According to PBEsol, Pb3ZrTi2O9 (space group Cmmm) (external pressure of 5 GPa) has a mean atomic volume of 12 Å³ per atom.

At the PBEsol level, LiC (space group Immm) (+2.4% biaxial strain parallel to (001)) shows a lowest optical phonon frequency at Γ (imaginary shown as negative) of 287.9 cm⁻¹, a direction-averaged optical dielectric constant of 3.374 and a polarization-averaged long-wavelength refractive index of 1.837.

At the r²SCAN level, KLiNb2O6 (space group R3m) (+1.6% biaxial strain parallel to (0001)) shows a strain energy per atom of 3.301 meV atom⁻¹ and a half-trace of the in-plane stress tensor (compression negative) of 2.111 GPa.

At the PBEsol level, zinc-blende molybdenum mononitride shows a volumetric mass density of 7.508 g cm⁻³, an avg. NN distance r_NN of 1.991 angstrom, an a of 4.599 angstrom and an avg. NN distance at the Mo site (4 neighbors) of 1.991 angstrom. Measurements on MoN (hexagonal) find a density of 9.2 g/cm³ (298 K).

According to PBE, TaNbP2 (space group Imm2) has a Hill shear modulus of 111.8 GPa and an E_Hill of 282.1 GPa.

According to PBEsol, Ge2SiC (space group P-4m2) (-2% biaxial strain parallel to (001)) has a N(E) within ~0.2 eV of E_F of 0.091 states/eV per atom, a strain energy per atom of 9.492 meV atom⁻¹ and a half-trace of the in-plane stress tensor (compression negative) of -4.495 GPa.

At the PET-OMat-S (machine-learned potential) level, Mn3SeO6 (space group R3) shows a Hill shear modulus of 49.86 GPa, an E_Hill of 126.7 GPa, an elastic stiffness coefficient c11 of 175.7 GPa, an elastic stiffness coefficient c12 of 67.56 GPa, an elastic stiffness coefficient c13 of 51.35 GPa and an elastic stiffness coefficient c33 of 144.6 GPa.

At the r²SCAN level, spinel Y2CdS4 (space group Fd-3m) (external pressure of 1.5 GPa) shows an orientationally averaged effective hole mass (harmonic average) of 0.560 m0.

At the LDA (VWN) level, cubic chromium nitride (remark: not the ground state) shows a total magnetic moment per atom of 0.7 μB per atom.

At the PBEsol level, rhombohedral perovskite rubidium germanium iodide (-1.5% biaxial strain parallel to (10-10)) shows a cell parameter along the c axis of 9.943 angstrom, a volumetric mass density of 4.638 g cm⁻³ and a perpendicular strain ε_⊥ along the (10-10) normal of 1.180 %.

At the PBE level, Ga5C3N (space group P63mc) (remark: doubtful: it includes the strain energy of another functional's geometry) shows an E_f of 0.3 eV/atom.

At the PBE level, NiAs-type chromium monotelluride (+2% biaxial strain parallel to (0001)) (remark: not the ground state) shows a mean atomic volume of 23 Å³ per atom. In the lab, unstrained CrTe (P63/mmc) shows a volume of 21.31 Å³/atom (diffraction).